Task: estimate the DFT-PBE result for rock-salt SrS in Fm-3m (at 4 GPa).
Answer: volume 25.9 Å³/atom
Measurements on SrS (Fm-3m) at ambient pressure find a volume of 27.26 Å³/atom (diffraction).

Task: estimate the DFT-r2SCAN result for trigonal Al₂LaGe₂ in P3̄m1, No. 164 (+2% uniaxial deformation along [0001]).
Answer: volume 22.6 Å³/atom
In the lab, unstrained Al2LaGe2 (P-3m1) shows a volume of 22.43 Å³/atom (diffraction).

Task: estimate the DFT-PBE result for L12 Pd₃Sc.
Answer: volume 16.1 Å³/atom
In the lab, it shows a volume of 15.50 Å³/atom (diffraction).

Task: estimate the MACE-MPA-0 (machine-learned potential) result for B2 RhY in Pm3̄m, No. 221.
Answer: volume 20.3 Å³/atom
Experiment gives it a volume of 19.77 Å³/atom (diffraction).